Calculations on a Sr dopant on a Ba site (5-fold site) in hexagonal Ba5Al5Si in P-6m2, #187 (1 of 15 replaced) with SevenNet-0 (machine-learned potential) yield an energy of substitution of 0.09 eV.
With MS-PBEl, we obtain for neutral interstitial In in triclinic In3Ga3AlSb7 in P1, #1 (28-atom supercell, elemental reference states) (remark: doubtful: it includes the strain energy of another functional's geometry) a defect formation energy of 1.59 eV.
Calculations on the (100) monoclinic LaBS3 surface in P2_1/m, #11 (film 20.1 angstroms in thickness) with HSE06 yield a calculated E_gap of 2.49 eV. In the lab, bulk LaBS3 (Pna21) shows a band gap of 3.18 eV.
With AM05, we obtain for 2H beta-CuCNS a calculated largest E_g near the Fermi energy of 2.060 eV and a calculated electronic gap between occupied and empty levels of 2.060 eV. As measured, CuCNS (P63mc) has a band gap of 3.6 eV.
With HSE06, we obtain for the (11-20) rhombohedral ZnAlAsS surface in R3m, #160 (film 7.8 angstroms in thickness) an electron affinity χ of 3.41 eV.
With HSE06, we obtain for tetragonal Cr5Ir4 in I4/mmm, #139 a DOS within ~0.4 eV of E_F of 0.798 states/eV per atom.
Calculations on the (101) surface of LuAgTe2 in P-421m (7.7 Å film) with r²SCAN yield an ionisation energy of 5.50 eV.
Calculations on the (010) monoclinic NaO2Br surface in P2_1/c, #14 (film 11.3 angstroms in thickness) with WC yield an ionisation energy of 4.22 eV.
Calculations on the neutral Au vacancy (site 2 of 3) in tetragonal Ca2Au4Ga3Sn in P-4m2, #115 (supercell of 30 atoms) with PBEsol (remark: doubtful: it relaxed to a cell whose proportions differ from the given one's by over 8%) yield a DOS within ~0.4 eV of E_F of 0.427 states/eV per atom.
With PBEsol+DMFT, we obtain for trigonal CoNi3Cu2 in P-3m1, #164 a long-time d-shell moment in the paramagnet (maximum over sites) of 1.328 Bohr magnetons, a maximum instantaneous local moment of a d shell of 1.744 Bohr magnetons and a quasi-particle mass in units of the bare band mass of 3.088.
With PBEsol, we obtain for the (010) monoclinic FeSbSe surface in P2_1/c, #14 (film 12.1 angstroms in thickness) an ionisation energy of 4.76 eV.
With r2SCAN+SOC, we obtain for a Zr dopant on a Nb site (8-fold site) in tetragonal Nb5W4 in I4/mmm, #139 (1 of 15 replaced) an energy of substitution of 0.58 eV.
Calculations on orthorhombic Ti6Cu4In3Pb3 in Amm2, #38 with HISS yield a calculated E_gap of 0.00 eV.
Calculations on a Co dopant on a Li site in ilmenite LN (with 25% cobalt) with v2-sregTM yield a calculated largest E_g near the Fermi energy of 2.064 eV and a calculated electronic gap between occupied and empty levels of 0.745 eV. As measured, undoped LiNbO3 (R3c) has a band gap of 4.19 eV (ultraviolet reflectivity).
Calculations on the neutral N interstitial in trigonal Ti3Ta3C4Si2 in P-3m1, #164 (supercell of 48 atoms) with r²SCAN yield a DOS within ~0.4 eV of E_F of 0.312 states/eV per atom.
Calculations on the (11-20) surface of HfZrC in P3m1 (8.2 Å film) with LDA yield a DOS within ~0.2 eV of E_F of 0.950 states/eV per atom.